Simulation summary

MS1 gives cubic Na₂MnI₆ (space group Fm3̄m) a volume of 39.3 Å³ per atom.
HSE06+D3 predicts that hexagonal Rn (space group P6₃/mmc) has a volume of 77.1 Å³ per atom.
LAK predicts that orthorhombic In₄AlP₄Sb (space group Imm2) has a volume of 27.2 Å³ per atom.
DFT (PBEsol) gives monoclinic PdAuAl₂ (space group C2/m) a volume of 15.8 Å³ per atom.
PET-MAD-S 1.6+D3(BJ) (machine-learned potential) predicts that trigonal CaBi₂O₆ (space group P3̄1m) (+0.5% isotropic strain within the (101̄0) plane) has a volume of 14.7 Å³ per atom.
In experiments on unstrained Ti3Al (P63/mmc), the volume is 16.72 Å³/atom (300 K, diffraction). N12 gives hexagonal trititanium aluminide (space group P6₃/mmc) (-1% isotropic strain within the (112̄0) plane) a volume of 16.1 Å³ per atom.
BEEF-vdW predicts that tetragonal Al₄As₃Sb (space group P4̄m2) has a volume of 25.3 Å³ per atom.
PET-OMAD-S (machine-learned potential) gives monoclinic Ba₂Ag₂Zn₄GaPb (space group C2) (-0.8% uniaxial deformation along [010]) a volume of 23.1 Å³ per atom.
r2SCAN meta-GGA predicts that tetragonal SrMgZnSi₂ (space group P4/nmm) has a volume of 20.7 Å³ per atom.
r2SCAN meta-GGA predicts that rhombohedral MgIn₂HfO₆ (space group R3̄) (-1.5% uniaxial deformation along [11̄00]) has a volume of 12.3 Å³ per atom.
r2SCAN meta-GGA predicts that TaAs (space group I41md) (-2% uniaxial strain along [100]) has a volume of 17.2 Å³ per atom.
PET-OMAD-S (machine-learned potential) gives cubic Mg₂Sc₆O (space group Fm3̄m) (at 1.5 GPa) a volume of 19.7 Å³ per atom.
As measured, AgGaTe2 (I-42d) has a volume of 29.51 Å³/atom (diffraction). SevenNet-l3i5 (machine-learned potential) predicts that orthorhombic silver gallium telluride (space group Amm2) has a volume of 32.2 Å³ per atom.
PET-OMat-S+D3(BJ) (machine-learned potential) predicts that triclinic C₅H₄N₂O₃Se₂ (space group P1̄) (at 2 GPa) has a volume of 10.6 Å³ per atom.
CHGNet 0.3.0 (machine-learned potential) predicts that orthorhombic indium(I) selenide (space group Fmm2) (remark: doubtful: it relaxed to a cell whose proportions differ from the given one's by over 8%) has a volume of 28.5 Å³ per atom.
DFT (PBEsol) predicts that Fr2AsOF5 (space group I4mm) (at 3 GPa) has a volume of 18.9 Å³ per atom.
DFT (PBEsol) predicts that Mo2CuCo5 (space group Amm2) has a volume of 11.3 Å³ per atom.
EAM (force field) gives tetragonal Ti₄WCu₃ (space group P4/mmm) (-1.5% isotropic strain within the (100) plane) a volume of 15.1 Å³ per atom.
LAK gives CoNi3Ge2 (space group P4mm) (+1.6% biaxial strain in the (001) plane) a volume of 12.7 Å³ per atom.
DFT (PBEsol) predicts that tetragonal CoPtNi₃Al₅ (space group I4mm) (-1.5% isotropic strain within the (001) plane) has a volume of 12.1 Å³ per atom.
When unstrained Pb5SO8 (P21/c) is measured, the volume is 17.52 Å³/atom (diffraction). PET-OMAD-S (machine-learned potential) gives monoclinic Pb₅SO₈ (space group P2₁/c) (+1% isotropic strain within the (001) plane) a volume of 17.9 Å³ per atom.
DFT (PBEsol) predicts that rhombohedral W₆Os₇ (space group R3̄m) has a volume of 15.2 Å³ per atom.
MACE-MPA-0 (machine-learned potential) predicts that PbB2Se4 (space group I422) has a volume of 23.4 Å³ per atom.
r2SCAN meta-GGA gives NiAuSn6 (space group R-3) a volume of 24.0 Å³ per atom.
rev-vdW-DF2 predicts that PbBi2Te2Se2 (space group P2/m) (-3% uniaxial strain along [100]) has a volume of 31.7 Å³ per atom.
HSE06 hybrid DFT gives orthorhombic CrAu₂ (space group Pnma) (at 12 GPa) a volume of 15.8 Å³ per atom.
As measured, Sb (R-3m) has a volume of 30.21 Å³/atom (299 K, diffraction). HSE06+D3(BJ) gives A7 antimony a volume of 28.5 Å³ per atom.
HSE06 hybrid DFT predicts that rhombohedral Pb₂CaB₆O₁₂ (space group R3̄) has a volume of 12.6 Å³ per atom.
PET-OMat-S (machine-learned potential) predicts that FeZnPb2O6 (space group R3) has a volume of 13.0 Å³ per atom.
Stillinger-Weber (force field) predicts that monoclinic Cd₄ZnHgSe₅Te (space group Cm) (-1.5% uniaxial deformation along [001]) has a volume of 27.6 Å³ per atom.
r2SCAN meta-GGA gives ZnCdHg3S2Te3 (space group Pm) (-1% biaxial strain in the (001) plane) a volume of 29.6 Å³ per atom.
r2SCAN meta-GGA predicts that rhombohedral Li₇NbO₆ (space group R3) (+2% isotropic strain within the (112̄0) plane) has a volume of 9.3 Å³ per atom.